Simulation summary

hexagonal NiMg2 (P6222, hexagonal) by DFT (PBE) => volume 17.2 Å³/atom [measured: volume 17.25 Å³/atom (diffraction)]
LaBa2SbO6 (C2/m, monoclinic), pressure: 3 GPa by DFT (PBEsol) => volume 15.7 Å³/atom
Sn2Ni5Ag (Pm, monoclinic) by DFT (PBE) => volume 14.2 Å³/atom
Al4GaP5 (Imm2, orthorhombic), pressure: 0.5 GPa by revTPSS => volume 20.4 Å³/atom
Pd3P2S8 (P-3m1, trigonal), ε_[1-100] = +3%, uniaxial by PET-MAD-S 1.6+D3(BJ) (machine-learned potential) => volume 23.3 Å³/atom [measured: unstrained Pd3P2S8 (P-3m1): volume 22.54 Å³/atom (diffraction)]
BaSeO (Cc) by MACE-MPA-0 (machine-learned potential) (remark: doubtful: it relaxed to a cell whose proportions differ from the given one's by over 8%) => volume 26.5 Å³/atom
Ca3Ag3PAs2 (P-6) by DFT (PBEsol) => volume 20.1 Å³/atom
NaOH (Pbcm, orthorhombic), (010)-plane biaxial strain: +0.75% by MACE-MPA-0+D3(BJ) (machine-learned potential) (remark: doubtful: it relaxed to a cell whose proportions differ from the given one's by over 8%) => volume 9.9 Å³/atom [measured: unstrained NaOH (P21/m): volume 10.98 Å³/atom (diffraction)]
LiAlNb2O6 (Pmm2), at 8 GPa by MACE-MPA-0 (machine-learned potential) => volume 11.3 Å³/atom
hcp Tc (P63/mmc, hexagonal), ε_[1-100] = -1.2%, uniaxial by vdW-DF-cx => volume 14.0 Å³/atom [measured: unstrained Tc (P63/mmc): volume 14.30 Å³/atom (diffraction)]
CuTlF4 (R-3m) by DFT (PBEsol) => volume 12.9 Å³/atom
Hf2S3Se (P3m1, trigonal), pressure: 8 GPa by PBE+D3(BJ) => volume 19.4 Å³/atom